Simulation summary

- GaS (P63mc), +2.25% shear strain between [1-100] and [11-20]: HSE06@PBE calculated smallest direct gap 2.503 eV; vs measured: unstrained GaS (hexagonal, P63/mmc): smallest direct gap 3.05 eV
- hexagonal Cs6AuCuO2 (P-6m2): HSEsol calculated smallest direct gap 2.434 eV
- α-quartz SiO2 (P3221): LDA calculated smallest direct gap 5.896 eV; vs measured: SiO2 (P42/mnm): optical gap 8.75 eV (single crystal, 290 K, optical absorption threshold)
- ScGaO3 (P63/mmc): HSE06 calculated smallest direct gap 4.805 eV
- cubic SrTiO3 (Pm-3m), under biaxial strain of -0.8% in the (001) plane: GW (G₀W₀@PBE) calculated smallest direct gap 3.745 eV; vs measured: unstrained SrTiO3 (perovskite, Pm-3m): smallest direct gap 3.75 eV (ellipsometry)
- monoclinic LaY5O9 (Cm), under biaxial strain of +1.6% in the (001) plane: LDA calculated smallest direct gap 3.825 eV
- CaMg2As2 (P-3m1), +1.6% biaxial strain in the (0001) plane, other dimensions held: GW (G₀W₀@PBE) calculated smallest direct gap 2.083 eV
- Cu3N (Pm-3m), -1.2% uniaxial strain along [001]: HSE06 calculated smallest direct gap 1.590 eV; vs measured: Cu3N (Pm-3m): smallest direct gap 1.79 eV (direct Tauc gap, N-rich film sputtered in pure N2 at 3.5 Pa, surface oxidised, transmission)
- LuYSc2O6 (P4/mmm), on the lattice of LuYAl2O6: r²SCAN calculated smallest direct gap 2.726 eV
- Ga2SeS, sheet, +3% biaxial strain in its plane: HSE06@PBE calculated smallest direct gap 2.595 eV
- InGaSeS (P3m1), at 3 GPa: HSE06 calculated smallest direct gap 1.605 eV
- monoclinic Zn2GeSiN4 (Pc), under biaxial strain of +0.5% in the (100) plane: HSE06@PBE calculated smallest direct gap 3.843 eV
- B1 NaH, under biaxial strain of +2% in the (001) plane: LDA calculated smallest direct gap 4.445 eV
- tetragonal In2AlP2Sb (I-4m2), (001)-plane biaxial strain: +1.5%, cell clamped out of plane: HSE06@PBE calculated smallest direct gap 0.753 eV
- WSTe (R3m), at 2 GPa: PBE0 calculated smallest direct gap 2.616 eV
- monoclinic InScAl2Se6 (Cm): HSEsol calculated smallest direct gap 1.858 eV
- ZrSi3O8 (C2/m): PBE calculated smallest direct gap 3.014 eV
- ZrO2 (P42/nmc), -1.5% biaxial strain in the (100) plane: GW (G₀W₀@PBE) calculated smallest direct gap 5.565 eV; vs measured: ZrO2 (tetragonal, P42/nmc): smallest direct gap 5.87 eV (film, nanostructure, 5 nm layers in Al2O3 nanolaminate, Al2O3 absorption subtracted, optical transmission and reflection)
- trigonal HgZrCO (P3m1): HSE06@PBE calculated smallest direct gap 2.844 eV
- TaNbO5 (P21/m): HSE06@PBE calculated smallest direct gap 4.647 eV
- orthorhombic SnSi3O8 (Fmm2): r2SCAN0 calculated smallest direct gap 6.366 eV
- orthorhombic KCuO2 (Cmcm): LDA calculated smallest direct gap 1.090 eV
- trigonal Cd3MgZn2O6 (P31m), uniaxial [11-20] strain of +0.5%: r²SCAN calculated smallest direct gap 0.765 eV
- monoclinic SrPSe3 (P21/c), (001)-plane biaxial strain: +1.5%, cell clamped out of plane: HSE06@PBE calculated smallest direct gap 3.050 eV
- α-Ge3N4: PBEsol0 calculated smallest direct gap 4.537 eV
- rhombohedral LiNbO3 (R3c), initial symmetry: Cc (No. 9): HSE06@PBE calculated smallest direct gap 5.484 eV; vs measured: smallest direct gap 4.0 eV (single crystal, 298 K, direct transition)
- monoclinic Al6P3As2Sb (Cm): HSE06 calculated smallest direct gap 1.562 eV
- tetragonal Hf3ZrO8 (P-42m), under biaxial strain of -1% in the (001) plane: PBEsol calculated smallest direct gap 4.512 eV
- orthorhombic Si2N2O (Cmc21): GW (G₀W₀@PBEsol) calculated smallest direct gap 7.069 eV
- orthorhombic HfZrO4 (Pmmn), uniaxial [010] strain of +2%: HSE06@PBE calculated smallest direct gap 6.128 eV
- HgPSeS2, two-dimensional structure: HSE06@PBE calculated smallest direct gap 2.662 eV
- InAlO3 (R3m), -2.25% biaxial strain in the (10-10) plane: HSE06@PBE calculated smallest direct gap 4.022 eV